Volume: calculated and measured

CsSbF4 (Pbam). Calculations give 19.96 Å³/atom with r2SCAN. Measurements give 20.03 Å³/atom (diffraction).

C14H14NiO16 (P-1). Calculations give 9.727 Å³/atom with vdW-DF, 9.008 Å³/atom with r2SCAN+rVV10 and 9.283 Å³/atom with rVV10. Experiment gives 9.54 Å³/atom (150 K, diffraction).

YMgGa (P-62m). Calculations give 21.16 Å³/atom with LDA, 22.29 Å³/atom with r2SCAN+rVV10, 21.91 Å³/atom with PET-OMAD-S (machine-learned potential), 21.9 Å³/atom with PBEsol, 22.71 Å³/atom with PBE, 22.49 Å³/atom with r2SCAN and 22.81 Å³/atom with SevenNet-0 (machine-learned potential). Experiment gives 22.47 Å³/atom (293 K, diffraction).

beta-ZrNiH (Cmcm). Calculations give 11.32 Å³/atom with r2SCAN+rVV10, 11.6 Å³/atom with PBE and 11.45 Å³/atom with r2SCAN. Measurements give 11.76 Å³/atom (diffraction).